Simulation summary

* GeC (space group P63/mmc), -2.4% uniaxial strain along [0001]: GW (G₀W₀@HSE06) calculated min. direct gap 0.988 eV
* Ga3B2SbN3As3 (space group P31m): LAK atomic volume 15.5 Å^3/atom
* NiAgPd2In2 intermetallic (space group P3m1, No. 156): HSE atomic volume 16.3 Å^3/atom
* COS (carbonyl sulfide) (space group R3m, No. 160): G0W0+BSE lowest direct exciton binding energy 4.194 eV, first bright exciton energy EX 7.575 eV, n(589 nm) with excitonic effects 1.580; vs observed: COS (R3m): refractive index 1.574 (film, at 670 nm, 50 K, two-angle laser interferometry)
* Ge2O3H2 (space group R-3, No. 148): TM E_onset (α = 10 μm⁻¹) 5.347 eV, optical reflectivity at a wavelength of 589 nm 7.194 %, optical constant n at 589 nm 1.733, optical extinction coefficient at a wavelength of 589 nm 0.000, optical constant n at 193 nm 2.208, optical extinction coefficient at a wavelength of 193 nm 0.638
* MgSiO3 post-perovskite (space group Cmcm), -2% biaxial strain in the (001) plane: rigid-ion Morse (force field) ΔE vs. the undeformed cell 9.163 meV atom⁻¹, average in-plane stress (tensile positive) -8.830 GPa
* VRu8 intermetallic (space group I4/mmm, No. 139): rev-vdW-DF2 density of states within about 0.2 eV of the Fermi energy 1.199 states/eV per atom
* Rh8Co (space group I4/mmm), at 4 GPa: PET-OMat-S (machine-learned potential) atomic volume 13.5 Å^3/atom